At the G0W0@r2SCAN level, MgZn4Te5 in P3m1 shows a bandgap calculated with G0W0 of 2.61 eV. At the G0W0@r2SCAN level, CdAl4P4Se in Cm shows a bandgap calculated with G0W0 of 2.88 eV. At the G0W0@r2SCAN level, B3Ca4DyO10 in Cm (atoms: as cut) (remark: 4f levels left out) shows a bandgap calculated with G0W0 of 7.43 eV. According to G0W0@r2SCAN, Bi4O7 in P-1 (against: water) has a bandgap calculated with G0W0 of 2.38 eV. As measured, it has a band gap of 1.82 eV (powder, UV-vis diffuse reflectance). According to G0W0@r2SCAN, AsSb3Te6 in Pmc2_1 has a bandgap calculated with G0W0 of 0.64 eV. According to G0W0@r2SCAN, MgAl2Se4 in R-3m has a bandgap calculated with G0W0 of 2.87 eV. At the G0W0@r2SCAN level, palmierite-type O8P2Sr3 shows a bandgap calculated with G0W0 of 8.88 eV. At the G0W0@r2SCAN level, Hf3Li4S8 in R-3m shows a bandgap calculated with G0W0 of 1.95 eV. According to G0W0@r2SCAN, orthorhombic LaO3Sc in Pnma has a bandgap calculated with G0W0 of 7.00 eV. As measured, it has a band gap of 6.0 eV (onset of optical conductivity). According to G0W0@r2SCAN, Ag3P6Si3Sn2 in I-43m has a bandgap calculated with G0W0 of 0.52 eV. According to G0W0@r2SCAN, AsBeNa in P6_3/mmc has a bandgap calculated with G0W0 of 2.45 eV. According to G0W0@r2SCAN, O7Sc2Ti2 in Fd-3m has a bandgap calculated with G0W0 of 4.16 eV. At the G0W0@r2SCAN level, monoclinic Al2O4Sr shows a bandgap calculated with G0W0 of 7.40 eV. When Al2O4Sr (P21) is measured, the band gap is 6.5 eV. At the G0W0@r2SCAN level, Hg2NO4 in P2_1/c shows a bandgap calculated with G0W0 of 2.99 eV. According to G0W0@r2SCAN, Al4As4CdS in R3m has a bandgap calculated with G0W0 of 2.68 eV. At the G0W0@r2SCAN level, ordered Hg0.25Cd0.75Te in P-43m shows a bandgap calculated with G0W0 of 1.23 eV. When Hg0.25Cd0.75Te (alloy, F-43m) is measured, the optical gap is 1.15 eV (film, electrodeposited as x = 0.72, annealed at 300 C with Hg loss, optical absorption). According to G0W0@r2SCAN, AgGaSe5Zn3 in P1 has a bandgap calculated with G0W0 of 2.23 eV. At the G0W0@r2SCAN level, Bi2STe2 in Pnma shows a bandgap calculated with G0W0 of 1.00 eV. In the lab, Bi2STe2 (R-3m) shows a band gap of 0.22 eV (polycrystal, from the Seebeck coefficient against temperature). At the G0W0@r2SCAN level, β-HfMo2O8 in C2/c shows a bandgap calculated with G0W0 of 4.83 eV. According to G0W0@r2SCAN, Li2O4Te in P4_122 has a bandgap calculated with G0W0 of 5.60 eV. According to G0W0@r2SCAN, ordered Mg0.5Hg0.25Cd0.25Se in I-42m has a bandgap calculated with G0W0 of 2.38 eV. According to G0W0@r2SCAN, half-Heusler BiNiSc in F-43m has a bandgap calculated with G0W0 of 0.52 eV. At the G0W0@r2SCAN level, Ba2WO5 in Pnma shows a bandgap calculated with G0W0 of 4.70 eV. Experiment gives it a band gap of 3.9 eV (powder, UV-vis diffuse reflectance). At the G0W0@r2SCAN level, BBaBiO4 in Pnma shows a bandgap calculated with G0W0 of 5.65 eV. At the G0W0@r2SCAN level, GaO6Sc3 in Ia-3 shows a bandgap calculated with G0W0 of 4.97 eV. According to G0W0@r2SCAN, SiTe4Zn2 in I-4 has a bandgap calculated with G0W0 of 1.93 eV.